First-principles data

Formula & Space group & System & Method & Remark & Result & measured \\
\hline
Sr$_{3}$SnSe & P3m1 & - & MACE-MPA-0 (machine-learned potential) & - & lowest q = 0 optical phonon frequency ν$_{opt}$ (minus sign if imaginary) 31.94 1/cm & - \\
Mg3ZnO4 & R-3m & -3% biaxial strain in the (0001) plane & PBE & - & lattice strain Δd/d$_{0}$ of the (0001) planes 1.376 % & - \\
EuCu$_{2}$Zn$_{3}$ & Pnma & - & PBE+U & - & cell parameter a 12.92 Å; cell length b 5.159 Å; unit-cell parameter c 6.548 Å & - \\
cubic PbTiO3 & Pm-3m & - & PBE & - & isotropic Poisson ratio (VRH) 0.275; polycrystalline longitudinal elastic wave velocity v$_{l}$ 6.049 km/s; aggregate shear-wave velocity V$_{S}$ 3.370 km/s; Debye temperature (elastic) 480.8 K & PbTiO3 (tetragonal perovskite, P4mm): Poisson's ratio = 0.2; PbTiO3 (P4mm): Debye temperature = 337 K (polycrystal, calorimetric, specific heat) \\
Ag$_{3}$Zn$_{3}$Sn$_{2}$ & Pm & (010) biaxial strain, ε = +0.5% & r2SCAN & - & DOS within ~0.2 eV of E$_{F}$ 0.281 states/eV per atom & - \\
Ge6O & P-31c & - & r2SCAN & doubtful: it includes the strain energy of another functional's geometry & formation energy from the elements 0.3 eV atom⁻¹ & - \\
CdBe3SeTe3 & Pmm2 & - & PBEsol & - & harmonic average of the effective mass of holes over crystal directions 0.288 m_0; G$_{H}$ 31.57 GPa; isotropic Young's modulus in the Voigt–Reuss–Hill (VRH) scheme 80.15 GPa; isotropic Poisson ratio (VRH) 0.269; polycrystalline longitudinal elastic wave velocity v$_{l}$ 4.332 km/s & - \\
CoPd & P3m1 & (11$\bar{2}$0) biaxial strain, ε = +2% & MEAM (force field) & - & V/N 13 Å3/atom & - \\
copper iron diselenide & P3m1 & (0001) biaxial strain, ε = -1.5% & PBE & - & magnetic moment 0.9 Bohr magnetons per atom & - \\
KAgSiF$_{6}$ & F$\bar{4}$3m & - & PBEsol & - & theoretical energy band gap 3.2 eV & - \\
GaAl$_{3}$P$_{3}$As & R3m & +2.4% uniaxial strain parallel to [0001] & B3LYP & - & theoretical direct gap E$_{g}$,dir 3.087 eV & - \\
SnGeSi2O8 & Pmmm & +1% uniaxial strain along [010] & AM05 & - & effective mass of electrons 0.30 m_0 & - \\
In2CO & P4/mmm & - & MACE-MPA-0 (machine-learned potential) & - & formation energy from the elements 0.0 eV atom⁻¹ & - \\
TiNbSi2 & Cmmm & - & PBE & - & V/N 15 Å3/atom & - \\
TiTa & Cmmm & +2.4% [100] uniaxial strain, lateral dimensions fixed & EAM (force field) & - & lowest q = 0 optical phonon frequency ν$_{opt}$ (minus sign if imaginary) 78.36 1/cm & - \\
TiW & Pm$\bar{3}$m & (001) biaxial strain, ε = -1% & PW91 & - & DOS within ~0.2 eV of E$_{F}$ 1.684 states/eV per atom; mean Fermi velocity ⟨v$_{F}$⟩ 4.398 10⁵ m/s; strain-induced change in total energy 1.423 meV per atom; half-trace of the in-plane stress tensor (compression negative) -1.623 GPa & - \\
Sn$_{4}$S$_{2}$SeTe & C2/m & (100)-plane biaxial strain: +1%, cell clamped out of plane & r2SCAN & - & average nearest-neighbor distance 2.939 Å; distance from tellurium to the closest atom in its first coordination shell 3.106 Å; maximum first-shell bond length around tellurium 3.152 Å & - \\
Pd$_{2}$Ni$_{6}$Ge$_{7}$Si & Pm & (001)-plane biaxial strain: +1%, cell clamped out of plane & AM05 & - & DOS within ~0.4 eV of E$_{F}$ 0.319 states/eV per atom & - \\
TiMoCN & P3m1 & +0.5% uniaxial strain parallel to [0001] & PBE & - & mean transverse normal strain -0.189 % & - \\
MgZnO$_{2}$ & P3m1 & P = 10 GPa & PBE & - & lowest q = 0 optical phonon frequency ν$_{opt}$ (minus sign if imaginary) 127.9 1/cm; direction-averaged optical dielectric constant 3.662; mean long-wavelength refractive index 1.914 & - \\
Pt2Mo-type MoNi$_{2}$ & - & - & PBEsol & - & V/N 12 Å3/atom & - \\
HfNbN$_{2}$ & P$\bar{6}$m2 & - & PBEsol & - & DOS within ~0.2 eV of E$_{F}$ 0.335 states/eV per atom; mean Fermi velocity ⟨v$_{F}$⟩ 4.728 10⁵ m/s; G$_{H}$ 177.2 GPa; isotropic Young's modulus in the Voigt–Reuss–Hill (VRH) scheme 445.6 GPa; c$_{11}$ 560.6 GPa; c$_{12}$ 188.1 GPa & - \\
indium monoantimonide & - & - & PET-MAD-S 1.6 (machine-learned potential) & - & V/N 35 Å3/atom & volume = 33.98 Å³/atom (diffraction) \\
3C-carborundum & F$\bar{4}$3m & +3.6% shear deformation between [001] and [110] & PBE & doubtful & effective mass of electrons 0.29 m_0 & unstrained SiC (zincblende, F-43m): electron mass = 0.31 m_e \\
Na2V3Cl8 & R-3m & - & PBEsol & not the ground state & effective mass of electrons 1.38 m_0 & - \\
lead palladium oxide & Imma & - & PBE & - & cell parameter a 5.523 Å; cell length b 9.593 Å; unit-cell parameter c 4.776 Å; ρ$_{calc}$ 9.072 g/cm^3; average nearest-neighbor distance 2.140 Å; distance from oxygen to the closest atom in its first coordination shell 2.061 Å & a = 5.46 Å (powder XRD, on the paper's own axes) \\
pentatungsten trisilicide & I4/mcm & +2% uniaxial strain parallel to [001] & PBE & - & DOS within ~0.4 eV of E$_{F}$ 0.576 states/eV per atom & - \\
AlB$_{5}$As$_{6}$ & Amm2 & - & PBE+D3(BJ) & - & theoretical energy band gap 0.3 eV & - \\
Hf$_{3}$Co$_{2}$Si$_{3}$ & Cmcm & - & PBE & - & maximum first-shell bond length around silicon 2.992 Å & - \\
Hf3CN2 & P2/m & +3% biaxial strain in the (100) plane & r2SCAN & - & DOS within ~0.4 eV of E$_{F}$ 0.259 states/eV per atom; half-trace of the in-plane stress tensor (compression negative) 15.88 GPa & - \\
wurtzite cadmium monosulfide & - & (0001) biaxial strain, ε = +1.5% & PET-OMat-S (machine-learned potential) & - & V/N 27 Å3/atom & unstrained CdS (P63mc): volume = 25.12 Å³/atom (diffraction) \\
In$_{2}$SeS & P$\bar{6}$m2 & (0001) biaxial strain, ε = -1.5% & PBE+D3(BJ) & - & strain-induced change in total energy 3.412 meV per atom; half-trace of the in-plane stress tensor (compression negative) -1.299 GPa & - \\